Simulation summary

| crystal | symmetry | system | theory | remark | result | observed |
|---|---|---|---|---|---|---|
| ZrMn₄Al₈ | #139 | - | PET-OMat-S (machine-learned potential) | - | C44 73.02 GPa; Poisson's ratio (Voigt–Reuss–Hill average) 0.223 | - |
| vacancy-ordered double perovskite cesium hexaiodostannate | - | (111) surface, 7.0 Å thin film | PBE | - | calculated VBM–CBM gap 0.71 eV | - |
| chalcopyrite zinc tin phosphide | #122 | (110) surface, 4.0 Å thin film | PBE0@PBE | - | ionization potential (IP) 6.19 eV | ZnSnP2 (I-42d): ionisation energy 5.2 eV |
| In₃GaAs₂Sb₂ | #8 | (010) surface, 11.0 Å thin film | r2SCAN | - | ionization potential (IP) 4.90 eV | - |
| GaAl₂PSb₂ | #156 | - | PBE+D3 | doubtful: it includes the strain energy of another functional's geometry | ΔEf -0.23 eV/atom | - |
| LuIn3 | Pm-3m | - | LDA | - | D(E) averaged from about 0.2 eV below to about 0.2 eV above EF 0.415 states/eV per atom | - |
| Mn₃IrN | #221 | substitutional Pb on the Ir site (Pb_Ir), 25% Pb doping | r2SCAN+SOC | doubtful | D(E) averaged from about 0.4 eV below to about 0.4 eV above EF 1.144 states/eV per atom | - |
| MoSeTe | #164 | substitutional Br on the Te site (Br_Te), (0001) biaxial strain ε∥ = +1.2% (ordered-cell indexing), 1 of 8 sublattice sites | rev-vdW-DF2 | - | cell parameter a 3.459 Å; lattice parameter c 13.40 Å; ⟨d⟩ from the doped site to its 3 NNs 2.654 Å; per-atom volume change ΔV/V0 -0.550 % | - |
| Hf₃TaSi₈ | #21 | neutral Ta-on-Hf antisite (Ta_Hf) (next to 4 Hf and 10 Si), 24-atom simulation cell | LDA | - | D(E) averaged from about 0.4 eV below to about 0.4 eV above EF 0.253 states/eV per atom | - |
| MgCdSe₂ | #156 | (112̄0) surface, 8.5 Å thin film | HSE06@PBE | - | electron affinity χ 3.71 eV | - |
| lithium hexafluorohafnate | #162 | neutral Hf interstitial (Hfᵢ), 27-atom supercell, elemental reference states | PBE | - | defect formation enthalpy ΔHf 5.28 eV | - |
| silver thiophosphate | #31 | (100) surface, 7.5 Å thin film | HSE06@PBE | - | calculated VBM–CBM gap 3.26 eV | bulk Ag3PS4 (Pmn21): band gap 2.43 eV (powder, diffuse reflectance) |
| TaSbNbAsO₁₀ | #38 | - | LDA | doubtful: the cell and its end members may not have kept one structure | ΔE_mix vs. Amm2 Ta₂NbAsO₁₀ and Amm2 Sb₂NbAsO₁₀ -2.774 meV per atom | - |
| CoPtNi | P2/m | (001) surface, 19.2 Å film | PBE | - | D(E) averaged from about 0.2 eV below to about 0.2 eV above EF 1.230 states/eV per atom; spin polarization P close to the Fermi level -64.96 %; largest atomic spin magnetic moment 1.918 Bohr magnetons | - |
| ScIn₂AlN₄ | - | (010) slab, ~8 Å thick, indexed on the ordered crystal's axes | PBE | - | ionization potential (IP) 4.86 eV | - |
| MnP-type nickel monosilicide | - | (001) surface, 5.5 Å thin film | MACE-MPA-0 (machine-learned potential) | - | surface energy per unit area 1.81 J/m^2 | - |
| Ti₃MoAl₈ | #44 | - | PBE | - | D(E) averaged from about 0.4 eV below to about 0.4 eV above EF 0.552 states/eV per atom | - |
| Ti4CrWN6 | C2/m | - | TPSS | doubtful: it includes the strain energy of another functional's geometry | ΔE_mix vs. Immm Ti₂CrN₃ and Immm Ti₂WN₃ 0.581 meV per atom | - |
| titanium monoxide | #187 | (112̄0) surface, 8.4 Å thin film | PBEsol | - | D(E) averaged from about 0.2 eV below to about 0.2 eV above EF 0.756 states/eV per atom | - |
| CdTiPAs | #160 | - | PET-OMat-S (machine-learned potential) | - | ΔEf -0.22 eV/atom | - |
| Bi₂Sb₂SeTe₅ | #6 | 2D sheet, 1L | LDA | doubtful: it includes the strain energy of another functional's geometry | ΔEf -0.11 eV/atom | - |
| HfTi₂N₃ | #164 | - | vdW-DF | doubtful: it includes the strain energy of another functional's geometry | ΔEf -1.87 eV/atom | - |
| OsGa₃ | #136 | (001) surface, 6.7 Å thin film | PBEsol | - | mean nearest-neighbour (NN) spacing 2.467 Å; extent of the slab's atomic coordinates along the surface normal 6.217 Å; shortest interatomic distance 2.415 Å | - |
| R-phase bismuth ferrite | - | substitutional Sn on the Fe site (Sn_Fe), substituted fraction x = 1/6 | PBE | - | substitution energy E_sub -0.20 eV | - |